First-principles data

Zr4N3Cl2 in P-3m1 by DFT (LDA) → atomic volume 14 Å³/atom
BiNa2SbSe4 in Cm, #8 by DFT-r2SCAN → atomic volume 27 Å³/atom
InBiCsCl6 in F-43m, #216 by DFT-r2SCAN → atomic volume 35 Å³/atom
Sc2NiCu in Fm-3m by r2SCAN+rVV10 → atomic volume 16 Å³/atom
zinc blende ZnS in F-43m, #216 by DFT-r2SCAN → atomic volume 20 Å³/atom [measured: volume 19.09 Å³/atom (diffraction)]
Mn2HF3 in P42/m, #84 by r2SCAN+U → atomic volume 12 Å³/atom
AlGe8Sb in Imm2, #44 by r2SCAN+rVV10 → atomic volume 24 Å³/atom
FeMgGe in P4/nmm, #129 by DFT-r2SCAN → atomic volume 16 Å³/atom
ZnTi6Li2 in I4/mmm, #139 by r2SCAN+rVV10 → atomic volume 17 Å³/atom
HBO2 in R-3m by r2SCAN+U → atomic volume 6 Å³/atom [measured: HBO2 (P21/c): volume 8.88 Å³/atom (diffraction)]
GaK3I6 in Cmc21, #36 by DFT-r2SCAN → atomic volume 48 Å³/atom
Mo4Ta5B2 in Cmmm, #65 by DFT-r2SCAN → atomic volume 15 Å³/atom
Nb3ZrO in P4/nmm, #129 by DFT-r2SCAN → atomic volume 16 Å³/atom
PrRbS2 in R-3m, #166 by r2SCAN+rVV10 → atomic volume 30 Å³/atom [measured: volume 29.44 Å³/atom (293 K, diffraction)]
AlGa5Cu4 in P-3m1, #164 by DFT-r2SCAN → atomic volume 15 Å³/atom
Sc3C4 in P4/mmm, #123 by DFT-r2SCAN → atomic volume 12 Å³/atom
CdCu2GeSe3S in Cm, #8 by DFT-r2SCAN → atomic volume 22 Å³/atom
Ga3Co20B6 in Fm-3m, #225 by DFT-r2SCAN → atomic volume 10 Å³/atom
TiZr7Zn8N16 in Pm, #6 by DFT-r2SCAN → atomic volume 13 Å³/atom
HgSrBaGe in F-43m, #216 by DFT-r2SCAN → atomic volume 32 Å³/atom
K4Cu2O3 in C2/c by r2SCAN+U → atomic volume 20 Å³/atom
Cd3ZnSn4As8 in P-4 by rev-vdW-DF2 → atomic volume 28 Å³/atom
MnCoMgF6 in P42nm, #102 by r2SCAN+U → atomic volume 12 Å³/atom
Nb2Ta4Ba5CsO18 in Pmmm, #47 by DFT-r2SCAN → atomic volume 14 Å³/atom